Au1 Te2 Y1 [R3m] / PBE / average volume per atom 37 Å^3/atom
Hf1 O8 Ti3 [Cmmm] / PBEsol / average volume per atom 11 Å^3/atom
YGa2AlN4 [Pm], -0.8% biaxial strain in the (001) plane / LDA / average volume per atom 12 Å^3/atom
Al1 O3 Y1 [R32], -2% uniaxial strain along [0001] / SCAN / average volume per atom 11 Å^3/atom [measured: unstrained Al1 O3 Y1 (P63/mmc): volume = 12.34 Å³/atom (diffraction)]
IrCoAl2 [Fm-3m] / PBEsol / average volume per atom 12 Å^3/atom
β′-AuZn / PET-MAD-S 1.6 (machine-learned potential) / average volume per atom 16 Å^3/atom [measured: volume = 16.23 Å³/atom (diffraction)]
Fe6 Mn1 Pt1 [Cmmm], at 1.5 GPa / PET-OMat-S (machine-learned potential) / average volume per atom 12 Å^3/atom
ferroelectric LiNbO3 [R3c], started as Cc / SevenNet-0 (machine-learned potential) / average volume per atom 11 Å^3/atom [measured: volume = 10.62 Å³/atom (diffraction)]
w-InN / r2SCAN / average volume per atom 16 Å^3/atom [measured: volume = 15.39 Å³/atom (diffraction)]
Pb2ZnS2Se [I-4m2] / PET-OMAD-S (machine-learned potential) / average volume per atom 29 Å^3/atom
MgBi2TiO6 [R-3], +1.5% biaxial strain in the (0001) plane / SevenNet-0+D3(BJ) (machine-learned potential) / average volume per atom 13 Å^3/atom
Co1 Mn2 Ni4 Pt1 [Pmm2] / PBEsol / average volume per atom 11 Å^3/atom